[OFR2] BaPt₅ intermetallic (P6/mmm, #191) (remark: doubtful): DOS near E_F (about ±0.2 eV) = 0.715 states/eV per atom
[r2SCAN+SOC] Ti3Sn2S5Se5 (P3m1), at 6 GPa: computed band gap E_g = 0.00 eV
[HSE06] Cl₂PbSiSr₂ (C2/c, #15): computed band gap E_g = 0.00 eV
[PBEsol] orthorhombic bismuth metasilicate (Cmc2₁, #36) (remark: without LO-TO splitting): highest phonon wavenumber at q = 0 (without LO–TO splitting) = 1004 cm⁻¹
[HSE03] hexagonal close-packed titanium, [0001], [11-20] shear strain component = +1.8%: DOS near E_F (about ±0.2 eV) = 0.670 states/eV per atom, ⟨v_F⟩ = 3.739 10⁵ m/s, E(ε) − E(0) = 1.197 meV per atom, shear stress σ_s = 1.186 GPa
[vdW-DF2] silicon(IV) bromide (I-42m, #121), at 2 GPa: volume = 30.6 Å3/atom; vs experimental value: SiBr4 (P21/c) at ambient pressure: volume = 33.91 Å³/atom (147 K, diffraction)
[HSE06] Heusler AlNi₂Ti: frequency of the lowest Γ-point optical mode (negative values denote imaginary frequencies) = 72.62 cm⁻¹
[HSE06+D3(BJ)] P₂Te (P2₁/m, #11), fixed P₂Se cell: computed band gap E_g = 0.00 eV
[HSE06] La₃AlC (lanthanum aluminum carbide) (Pm-3m, #221): DOS near E_F (about ±0.2 eV) = 0.463 states/eV per atom
[r2SCAN+D3(BJ)] dibarium stannate (Pbam, #55) (remark: doubtful: it includes the strain energy of another functional's geometry): ΔE_f = -2.52 eV atom⁻¹
[SG4] AlC₂N₂Nb₃ (P3m1, #156): computed band gap E_g = 0.00 eV
[PET-OMat-S (machine-learned potential)] Hg₃MgSeTe₃ (R3m, #160), ε_biax = -1.6% in the (0001) plane: volume = 34.1 Å3/atom
[PBEsol] Ba₂CdF₆ (barium cadmium fluoride) (P-3m1, #164): G_H = 28.68 GPa, Hill Young's modulus E_H = 75.71 GPa, elastic tensor component C11 = 94.53 GPa, elastic tensor component C12 = 44.33 GPa, elastic tensor component C13 = 60.92 GPa
[r2SCAN] NbVMn2 (Fm-3m) (remark: doubtful: a missing or small moment may come from starting with too little spin, or none): elastic tensor component C44 = 82.56 GPa
[HSE06] FeMo₂Mn intermetallic (F-43m, #216) (remark: doubtful): volume = 15.0 Å3/atom
[mBEEF] Rb2Cd2SSe2 (C2/m): conduction-band effective mass = 0.27 m_e
[r2SCAN] BaIrGe (barium iridium germanide) (P4/nmm, #129), ε_biax = -3% in the (001) plane (remark: without LO-TO splitting): highest phonon wavenumber at q = 0 (without LO–TO splitting) = 252 cm⁻¹
[AM05] Ag₄InBi₃Sb₄ (silver indium bismuth antimonide) (Pm, #6): ΔE_f = 0.07 eV atom⁻¹
[MS0] ZrPbTe (P4/nmm): DOS near E_F (about ±0.2 eV) = 0.277 states/eV per atom
[r2SCAN] Tl₂BaSn₂Te₄ (thallium barium tin telluride) (C2/m, #12), -3% [010] uniaxial strain (remark: doubtful): average ε_∞ = 12.42, long-wavelength index of refraction (isotropic average) = 3.525
[WC] Sr₂MnSnO₆ (strontium manganese tin oxide) (I4/m, #87), ε_biax = +2.4% in the (001) plane: magnetization M = 0.30 Bohr magnetons per atom
[r2SCAN0] SrZrN₂ (strontium zirconium nitride) (R-3m, #166), ε_biax = +2.4% in the (0001) plane: computed E_g^dir = 2.637 eV
[SevenNet-l3i5 (machine-learned potential)] Ga₃Al₂Bi₃Sb₂ (gallium aluminum bismuth antimonide) (C2, #5), ε_biax = +0.8% in the (001) plane: E(ε) − E(0) = 0.669 meV per atom, mean in-plane stress σ_∥ (positive = tensile) = 0.409 GPa
[PBEsol] GeO₄Si (P2/c, #13): computed E_g^dir = 3.298 eV